## RuCu3Al8 [C222]
PET-MAD-S 1.6 (machine-learned potential) results
V/N: 14.9 Å³ per atom

## CsBiF6 (cesium hexafluorobismuthate) [R-3]
PET-OMAD-S (machine-learned potential) results
V/N: 19.5 Å³ per atom
measured: volume 18.78 Å³/atom (diffraction)